Calculated properties

Ag<sub>2</sub>Nb<sub>2</sub>O<sub>7</sub> (0001) surface [R3m, rhombohedral] by DFT-r2SCAN → specific surface energy 0.5 J/m^2
fluorite-type SnO2 [Fm-3m] by DFT-HSE06 → V/N 11 A^3/atom; vs experiment: SnO2 (P42/mnm): volume 11.92 Å³/atom (diffraction)
Ga<sub>2</sub>Ir<sub>2</sub>Sn [Pcca, orthorhombic] by DFT-r2SCAN → net magnetic moment μ 0.0 μB per atom
Li2Sr2ScAlN4 [P21] by DFT-r2SCAN → density 3.83 g/cm³, energy above the convex hull of competing phases 43 meV/atom, cohesion energy 4.50 eV/atom